Computed values

YScAlN3 (P3m1)
functional: PET-MAD-S 1.6 (machine-learned potential)
remark: without LO-TO splitting
highest optical phonon frequency at Γ: 706 cm⁻¹

Lu2ScAlO6 (I4/m)
functional: MACE-MPA-0 (machine-learned potential)
remark: without LO-TO splitting
highest optical phonon frequency at Γ: 798 cm⁻¹

Mg4Zn3O7 (C2/m), 52% unlike-species pairs, C2/m ordering
functional: rigid-ion Morse (force field)
remark: without LO-TO splitting
highest optical phonon frequency at Γ: 684 cm⁻¹

ordered In0.75Ga0.25As0.5Sb0.5 (R3m)
functional: vdW-DF-cx
remark: without LO-TO splitting
highest optical phonon frequency at Γ: 217 cm⁻¹

NiZnTi2O6 (R3)
functional: rigid-ion Morse (force field)
remark: without LO-TO splitting
highest optical phonon frequency at Γ: 801 cm⁻¹

CdSiNSb (P3m1)
functional: PBE
remark: without LO-TO splitting
highest optical phonon frequency at Γ: 836 cm⁻¹

PbSnSSe (R3m)
functional: PBEsol
remark: without LO-TO splitting
highest optical phonon frequency at Γ: 185 cm⁻¹

YPdSn (F-43m)
functional: MACE-MPA-0 (machine-learned potential)
remark: without LO-TO splitting
highest optical phonon frequency at Γ: 137 cm⁻¹

SrHf5 (P2/m)
functional: PET-OMAD-S (machine-learned potential)
remark: without LO-TO splitting
highest optical phonon frequency at Γ: 157 cm⁻¹

Ta2NbC3 (P-6m2)
functional: PET-OMAD-S (machine-learned potential)
remark: without LO-TO splitting
highest optical phonon frequency at Γ: 602 cm⁻¹

LaCoO2Te (Pmm2)
functional: CHGNet 0.3.0 (machine-learned potential)
remark: doubtful: it relaxed to a cell whose proportions differ from the given one's by over 8%; without LO-TO splitting
highest optical phonon frequency at Γ: 375 cm⁻¹

zinc aluminate (Fd-3m), same cell size and shape as CdAl2O4
functional: PBEsol
remark: without LO-TO splitting
highest optical phonon frequency at Γ: 655 cm⁻¹
measured: unstrained ZnAl2O4 (Fd-3m): highest zone-centre phonon 758 cm⁻¹ (single crystal, Raman)

ordered In0.5Ga0.5Se0.5Te0.5 (R3m)
functional: PBE+D3(BJ)
remark: without LO-TO splitting
highest optical phonon frequency at Γ: 250 cm⁻¹

GaN5O14 (I-4)
functional: MACE-MPA-0+D3(BJ) (machine-learned potential)
remark: without LO-TO splitting
highest optical phonon frequency at Γ: 2485 cm⁻¹

CrNi4 (I4/m)
functional: SevenNet-0 (machine-learned potential)
remark: without LO-TO splitting
highest optical phonon frequency at Γ: 276 cm⁻¹

B3 zinc monoxide
functional: PET-OMat-S (machine-learned potential)
remark: without LO-TO splitting
highest optical phonon frequency at Γ: 362 cm⁻¹
measured: ZnO (P63mc): highest zone-centre phonon 551.7 cm⁻¹ (single crystal, 10 K, inelastic neutron scattering)

wurtzite gallium monoarsenide
functional: PBEsol
remark: without LO-TO splitting
highest optical phonon frequency at Γ: 264 cm⁻¹
measured: GaAs (P63mc): highest zone-centre phonon 267 cm⁻¹ (nanostructure, Raman scattering at room temperature)

zinc-blende GaSb (F-43m), +1% biaxial strain in the (001) plane
functional: SevenNet-l3i5 (machine-learned potential)
remark: without LO-TO splitting
highest optical phonon frequency at Γ: 173 cm⁻¹
measured: GaSb (F-43m): highest zone-centre phonon 226 cm⁻¹ (by Raman scattering, on a bulk sample)

Ag3Al5 (Amm2)
functional: EAM (force field)
remark: without LO-TO splitting
highest optical phonon frequency at Γ: 271 cm⁻¹

Au4GeSiSb4 (Amm2)
functional: MACE-MPA-0 (machine-learned potential)
remark: without LO-TO splitting
highest optical phonon frequency at Γ: 317 cm⁻¹

cubic barium metastannate (Pm-3m), starting from the Amm2 structure
functional: PBEsol
remark: without LO-TO splitting
highest optical phonon frequency at Γ: 605 cm⁻¹
measured: highest zone-centre phonon 723 cm⁻¹ (cubic perovskite, single crystal, LO3 mode, flux-grown, far-IR spectroscopy)

Ge2Si (C2/m), 8 GPa
functional: Tersoff (force field)
remark: without LO-TO splitting
highest optical phonon frequency at Γ: 555 cm⁻¹

plumbous oxide (Pmn2_1)
functional: rev-vdW-DF2
remark: without LO-TO splitting
highest optical phonon frequency at Γ: 409 cm⁻¹

ordered InAs0.5Sb0.5 (P-4m2)
functional: r2SCAN
remark: without LO-TO splitting
highest optical phonon frequency at Γ: 197 cm⁻¹

NbMoN2 (P-6m2)
functional: SevenNet-0 (machine-learned potential)
remark: without LO-TO splitting
highest optical phonon frequency at Γ: 480 cm⁻¹

ordered Sn0.375Ge0.625 (P3m1)
functional: GFN1-xTB (tight binding)
remark: without LO-TO splitting
highest optical phonon frequency at Γ: 237 cm⁻¹

ordered Si0.5Ge0.5 (P3m1), under biaxial strain of +3% in the (0001) plane, other dimensions fixed
functional: PBEsol
remark: without LO-TO splitting
highest optical phonon frequency at Γ: 448 cm⁻¹
measured: Si0.5Ge0.5 (diamond-type random alloy, Fd-3m): highest zone-centre phonon 490 cm⁻¹ (film, 300 K, Raman scattering)

ordered GaTe0.25Se0.25S0.5 (P3m1), -0.8% (0001) biaxial strain
functional: PBE+D3(BJ)
remark: without LO-TO splitting
highest optical phonon frequency at Γ: 334 cm⁻¹

LiAgF2 (R-3m), uniaxial ε_[1-100] = -3%, ε⊥ = 0
functional: PBE
remark: without LO-TO splitting
highest optical phonon frequency at Γ: 465 cm⁻¹

Si3Ge5 (P-43m), +0.5% biaxial strain in the (001) plane
functional: Tersoff (force field)
remark: without LO-TO splitting
highest optical phonon frequency at Γ: 437 cm⁻¹

HP3-silicon(IV) sulfide, under biaxial strain of +1.6% in the (001) plane, other dimensions fixed
functional: PET-OMAD-S (machine-learned potential)
remark: without LO-TO splitting
highest optical phonon frequency at Γ: 532 cm⁻¹
measured: unstrained SiS2 (bulk chain structure of edge-sharing tetrahedra, Ibam): highest zone-centre phonon 630 cm⁻¹ (Raman)

ordered Sc0.5Al0.5N (P4/mmm)
functional: PW91
remark: without LO-TO splitting
highest optical phonon frequency at Γ: 619 cm⁻¹